Calculated properties

1. tantalum tungsten vanadium germanide (Ta3WV4Ge4) (I4mm): DFT (PBEsol) volume 15 Å³/atom
2. rock salt scandium monosulfide (Fm-3m), -1.5% [001] uniaxial strain: LAK volume 18 Å³/atom; vs observed: unstrained ScS (Fm-3m): volume 17.23 Å³/atom (diffraction)
3. intermetallic Mg5TiSn2 (C222): optB86b-vdW volume 21 Å³/atom
4. Hg6ZnS2Se5 (R3m): hybrid DFT (HSE06) volume 28 Å³/atom
5. Ga3AlN2P2 (Cm): DFT (r2SCAN) volume 15 Å³/atom
6. Ir4S3OCl4 (P3m1): DFT (LDA) volume 18 Å³/atom
7. cadmium mercury zinc telluride (Cd3HgZn2Te6) (Cm): DFT (r2SCAN) volume 33 Å³/atom
8. intermetallic La2AuAg3 (Pmm2), at 2 GPa: vdW-DF-cx volume 23 Å³/atom
9. Sr2Ir2AlSi (P4mm), -3% biaxial strain in the (001) plane: DFT (LDA) volume 22 Å³/atom
10. CsRbLi2Zn2S4 (C2): mBEEF volume 23 Å³/atom
11. LiGa3As2Te2 (P-4m2): SCAN+rVV10 volume 26 Å³/atom
12. intermetallic VNi6Sn (P4/mmm): hybrid DFT (HSE06) volume 12 Å³/atom
13. rutile tin dioxide (P42/mnm), (100) biaxial strain, ε = +2%: hybrid DFT (HSE06) volume 12 Å³/atom; vs observed: unstrained SnO2 (P42/mnm): volume 11.97 Å³/atom (diffraction)
14. hafnium zirconium titanium telluride (HfZrTiTe6) (P3m1): DFT (LDA) volume 26 Å³/atom
15. CdHg2SeTe2 (I-4m2): DFT (LDA) volume 32 Å³/atom
16. calcium copper oxide (CaCu2O4) (Pmna): DFT (r2SCAN) volume 12 Å³/atom